DFT results

* ordered Sn0.5Ge0.5N in Ima2, shear strain of +2.4% between the [001] and [100] directions: DFT-PBEsol calculated band gap 0.6 eV
* SnO, sheet, +4% uniaxial strain along a shortest lattice vector, other dimensions held: DFT-PBE ionization potential 5.1 eV
* α-Sn in Fd-3m, +1% equibiaxial strain in (001): DFT-PBE density of states within about 0.2 eV of the Fermi level 0.093 states/eV per atom, energy relative to the unstrained cell 1.042 meV/atom, mean in-plane stress, positive in tension 0.512 GPa
* ordered WS1.5Te0.5 in Pmc21, -3.6% [100] uniaxial strain: GW (G0W0 from PBEsol) calculated smallest direct gap 1.429 eV
* O6Si2Sn in C2: PET-OMAD-S (machine-learned potential) volume 14 Å³ per atom
* O2Zr in P42/nmc, -3% equibiaxial strain in (100): mBJ mean electron mass 0.97 electron masses
* MgZnO2 in P-4m2: DFT (LDA) (remark: doubtful; without LO-TO splitting) top optical phonon 559 cm⁻¹
* rock-salt LaTe in Fm-3m: DFT-PBE elastic constant C44 8.43 GPa, Poisson's ratio (Hill average) 0.327
* CaCoO2 in P4/mmm, +1.6% uniaxial strain along [100]: BLYP+U (remark: doubtful: it includes the strain energy of another functional's geometry) energy relative to the unstrained cell -2.165 meV/atom
* Y2ZrO5 in C2/c, +1.5% biaxial strain in the (001) plane: DFT-PBE energy relative to the unstrained cell 5.001 meV/atom, mean in-plane stress, positive in tension 3.640 GPa
* BaOPbS in R3m: MACE-MPA-0 (machine-learned potential) volume 25 Å³ per atom
* AsIn5N4 in Imm2: PET-MAD-S 1.6 (machine-learned potential) volume 18 Å³ per atom
* BiSb3Se6, isolated sheet: HSE06@PBE calculated smallest direct gap 1.287 eV
* CsLiCrO4 in F-43m, +3% biaxial strain in the (111) plane: DFT-PBE lattice constant a 8.341 Å, density 2.933 g/cm³, mean distance to the nearest neighbour 1.944 Å, shortest distance from O to its first shell of neighbours 1.647 Å, longest distance from O to its first shell of neighbours 1.660 Å, strain normal to the (111) plane -1.971 %
* BaO6SrZr2 in P4/mmm, shear strain of +2.25% between the [001] and [100] directions: DFT-PBEsol energy relative to the unstrained cell 1.774 meV/atom, shear stress 1.746 GPa
* BiBrHg2 in P3m1: DFT-PBE energy of formation -0.1 eV per atom
* N3NbZr2 in P-3m1, +2% equibiaxial strain in (0001): DFT (LDA) density of states within about 0.2 eV of the Fermi level 0.373 states/eV per atom
* BaLi2S2 in P-3m1: DFT-PBEsol hole mass (harmonic mean over directions) 0.658 m_e
* As2V in P6222: revTPSS density of states within about 0.2 eV of the Fermi level 0.714 states/eV per atom
* GeMgO3 in R32, +1.2% equibiaxial strain in (0001): DFT-PBEsol mean electron mass 0.29 electron masses
* Hg2PdZn in Pmm2: revPBE density of states within about 0.2 eV of the Fermi level 0.364 states/eV per atom, mean Fermi velocity 8.691 10⁵ m/s
* GePbO2 in P4mm: rev-vdW-DF2 hole mass (harmonic mean over directions) 1.103 m_e
* rutile NbO2, pressure: 8 GPa: DFT-r2SCAN volume 11 Å³ per atom [experimental value: NbO2 (I41/a) at ambient pressure: volume 11.72 Å³/atom (diffraction)]
* 1T-PtSe2 in P-3m1: PBE+D3(BJ) density of states within about 0.2 eV of the Fermi level 0.237 states/eV per atom, mean Fermi velocity 4.591 10⁵ m/s
* GaInO6Sc2 in R32, R32-type order, 0% pairs of dissimilar atoms: DFT-PBE energy of formation -2.6 eV per atom
* Au3Mn2Rh3 in P-4m2: DFT-PBE net moment 1.0 μB per atom
* CoFeNi in P3m1: PW91 density of states within about 0.2 eV of the Fermi level 1.244 states/eV per atom, mean Fermi velocity 2.449 10⁵ m/s, spin polarisation near the Fermi level -63.21 %, largest spin moment on one atom 2.425 μB
* Li2MgPb in P63/mmc: DFT-r2SCAN volume 22 Å³ per atom [experimental value: Li2MgPb (Fm-3m): volume 19.49 Å³/atom (diffraction)]
* ordered Ta1.5Nb1.5Zn2 in Amm2: DFT-PBEsol density of states within about 0.2 eV of the Fermi level 0.893 states/eV per atom
* AsGaIn7Sb7 in R3m, +1.2% [0001] uniaxial strain: DFT-PBE energy relative to the unstrained cell 1.001 meV/atom, uniaxial stress, positive in tension 0.777 GPa
* ordered Ge2.5Si0.5N4 in I-4: DFT-r2SCAN lowest optical phonon at the zone centre (negative if imaginary) 162.8 cm⁻¹, mean electronic relative permittivity 5.127, long-wavelength refractive index (mean over directions) 2.264, birefringence (extraordinary less ordinary index) -0.004
* Cu2InAlO4 in P-3m1: WC shear modulus (Hill average) 44.91 GPa, Young's modulus (Hill average) 122.6 GPa, elastic constant C11 204.1 GPa, elastic constant C12 84.42 GPa, elastic constant C13 107.0 GPa